{"formula": "CuZnPtO4", "sg": "Imma", "xc": "r²SCAN+U", "largest spin moment within a sphere [μB]": 0.69, "best other order less best altermagnet [meV per magnetic atom]": -12}
{"formula": "KCrO2", "sg": "R-3m", "xc": "r²SCAN+U", "largest spin moment within a sphere [μB]": 2.49}
{"formula": "tetragonal GdYO2Br2", "sg": "P4mm, No. 99", "xc": "r²SCAN+rVV10", "largest spin moment within a sphere [μB]": 6.84}
{"formula": "trigonal Pa2AmO6", "sg": "P-3m1, No. 164", "xc": "r2SCAN", "largest spin moment within a sphere [μB]": 5.66}
{"formula": "triclinic C10H8N2O8Se2V2", "sg": "P-1, No. 2", "xc": "r²SCAN+rVV10", "largest spin moment within a sphere [μB]": 0.66}
{"formula": "monoclinic Ca3Co2O6", "sg": "C2/c, No. 15", "xc": "r²SCAN+U", "largest spin moment within a sphere [μB]": 2.94, "measured": "Ca3Co2O6 (trigonal, R-3c): ordered moment 5.25 μB (single crystal, for Co, magnetometry)"}
{"formula": "orthorhombic CaFeInO4", "sg": "Cmcm, No. 63", "xc": "r²SCAN+U", "largest spin moment within a sphere [μB]": 3.76}
{"formula": "cubic ScCo2Al", "sg": "Fm-3m, No. 225", "xc": "r2SCAN", "largest spin moment within a sphere [μB]": 0.65}
{"formula": "orthorhombic dicalcium ferrite", "sg": "Pbam, No. 55", "xc": "r²SCAN+U", "largest spin moment within a sphere [μB]": 3.73, "best other order less best altermagnet [meV per magnetic atom]": -144, "measured": "Ca2Fe2O5 (Pnma): ordered moment 4.5 μB (for Fe, 4.2 K)"}
{"formula": "tetragonal AlVMoO6", "sg": "P42nm, No. 102", "xc": "r²SCAN+U", "largest spin moment within a sphere [μB]": 0.82, "mean spin splitting in the top 1 eV of filled states [eV]": 0.035, "mean spin splitting in the bottom 1 eV of empty states [eV]": 0.044, "best other order less best altermagnet [meV per magnetic atom]": 2.4}
{"formula": "YbMn2Si2", "sg": "I4/mmm", "xc": "r2SCAN", "largest spin moment within a sphere [μB]": 3.28}
{"formula": "monoclinic Ba8InSn2", "sg": "C2/m, No. 12", "xc": "r2SCAN", "largest spin moment within a sphere [μB]": 0.26}